Q: What does LAK give for a neutral As-on-Al antisite in zinc-blende AlAs [F-43m] (32-atom cell, Al-rich) (remark: doubtful: it includes the strain energy of another functional's geometry)?
A: The energy of formation is 3.98 eV.

Q: What does MACE-MPA-0 (machine-learned potential) give for Hf₂TiSi₃O₁₂ [P2, No. 3] (remark: doubtful: the cell and its end members may not have kept one structure)?
A: The mixing energy relative to TiSiO₄ and HfSiO₄ in the P2 structure is -11.94 meV per atom.

Q: What does PET-MAD-S 1.6+D3(BJ) (machine-learned potential) give for In₄GaAs₅(100) [Imm2, No. 44] (film 8.6 angstroms in thickness)?
A: The surface energy γ is 0.69 J m-2.

Q: What does PBEsol give for a neutral Li antisite on the Nb site (LiNb) (site 1 of 2) in NaLiNb₂O₆ [R3, No. 146] (40 atoms per supercell)?
A: The average outward displacement of the defect's nearest neighbors is 0.101 angstrom and the maximum host-atom displacement Δr_max is 0.409 angstrom.

Task: estimate the PBE result for B1 SrTe.
Answer: a-axis lattice constant 6.717 angstrom, volumetric mass density 4.717 g/cm3, mean NN distance 3.358 angstrom and smallest interatomic separation 3.358 angstrom
In experiments on SrTe (Fm-3m), a = 6.65 Å (rock salt) and the density is 4.83 g/cm³ (rock-salt).

Q: What does MACE-MPA-0 (machine-learned potential) give for PbSbAsO₆ [P312, No. 149]?
A: The enthalpy of formation is -1.52 eV atom⁻¹.

Q: What does r2SCAN give for a neutral native S interstitial (Sᵢ) in Cd₄SSe₃ [P3m1, No. 156] (32-atom supercell, referenced to the pure elements)?
A: The energy of formation is 1.27 eV.

Task: estimate the PBE+D3(BJ) result for 2H-TaS₂.
Answer: volume per atom 18.9 Å³/atom
In the lab, it shows a volume of 19.18 Å³/atom (diffraction).

Task: estimate the PBEsol result for Si₅GeC₆ [P31m, No. 157].
Answer: volume per atom 11.1 Å³/atom

Q: What does r2SCAN give for HfTi2VO8 [Cm]?
A: The highest spin moment of any atom is 0.995 μB and the mixing energy relative to Ti₃VO₈ and Hf₃VO₈ in the Cm structure is 10.65 meV per atom.

Task: estimate the r2SCAN result for GaAlSbAs [R3m, No. 160].
Answer: volume per atom 25.8 Å³/atom

Q: What does PBE give for MoNiSi(110) [F-43m, No. 216] (film 7.9 angstroms in thickness)?
A: The mean NN distance is 2.384 angstrom, the distance between the top and bottom atomic planes of the slab is 5.951 angstrom and the smallest interatomic separation is 2.331 angstrom.